Calculated properties

According to PET-OMat-S (machine-learned potential), In₂EuGe₂ (No. 99) has an average volume per atom of 30.2 Å^3/atom.
According to LDA, Pd₂CoFeB₄ (No. 6) has an average volume per atom of 8.7 Å^3/atom.
At the PBEsol level, ZnMgCd₄N₄ (No. 129) (periodic 2/2 multilayer) shows an average volume per atom of 14.7 Å^3/atom.
At the MACE-MPA-0 (machine-learned potential) level, WMnSi₂ (No. 38) shows an average volume per atom of 13.2 Å^3/atom.
At the PBEsol level, Al₃PAsSb (No. 8) shows an average volume per atom of 24.0 Å^3/atom.
According to PBEsol, Hf₄CN₃ (No. 12) has an average volume per atom of 11.6 Å^3/atom.
At the PBE level, FeMgS₂O₈ (No. 38) (periodic 2/2 multilayer) shows an average volume per atom of 11.7 Å^3/atom.
At the PBE level, PdAuLiO₂ (No. 44) shows an average volume per atom of 13.0 Å^3/atom.
At the PET-MAD-S 1.6 (machine-learned potential) level, SnGeSi₆ (No. 156) (periodic 2/2 multilayer) shows an average volume per atom of 22.1 Å^3/atom.
At the PBEsol level, ZrHfN₂ (No. 187) shows an average volume per atom of 11.6 Å^3/atom.
According to PBE, SnPbSSe (No. 123) has an average volume per atom of 27.5 Å^3/atom.
At the MACE-MPA-0 (machine-learned potential) level, Ag2TaNbO6 (R-3) (1 + 1 superlattice) shows an average volume per atom of 12.6 Å^3/atom.
According to PBEsol, In3PAsSb (Imm2) has an average volume per atom of 29.2 Å^3/atom.
At the r2SCAN level, NbTiZrN₃ (No. 156) shows an average volume per atom of 10.8 Å^3/atom.
According to MACE-MPA-0 (machine-learned potential), chromium disulfide (No. 122) has an average volume per atom of 24.0 Å^3/atom.
According to MACE-MPA-0 (machine-learned potential), NiV₆Si (No. 200) (periodic 1/1 multilayer) has an average volume per atom of 12.6 Å^3/atom.
According to LDA, WSiGe (No. 65) (periodic 1/1 multilayer) has an average volume per atom of 13.9 Å^3/atom.
At the revPBE level, CdMgSeS (No. 7) (periodic 2/2 multilayer) shows an average volume per atom of 27.1 Å^3/atom.
At the SevenNet-l3i5 (machine-learned potential) level, CrFeTe2 (Pmma) (1 + 1 superlattice) (remark: not the ground state) shows an average volume per atom of 20.4 Å^3/atom.
According to PBEsol, TlKOSe (No. 25) has an average volume per atom of 27.0 Å^3/atom.
At the EAM (force field) level, palladium (No. 225) shows an average volume per atom of 14.7 Å^3/atom. As measured, it has a volume of 14.75 Å³/atom (diffraction).
According to PBE, zinc-blende AlAs (F-43m) has an average volume per atom of 23.5 Å^3/atom. As measured, it has a volume of 22.67 Å³/atom (diffraction).
At the PET-MAD-S 1.6 (machine-learned potential) level, Zn₄MgHf (No. 51) (periodic 2/2 multilayer) shows an average volume per atom of 16.1 Å^3/atom.
At the r2SCAN+rVV10 level, WMoS2Te2 (P3m1) shows an average volume per atom of 21.4 Å^3/atom.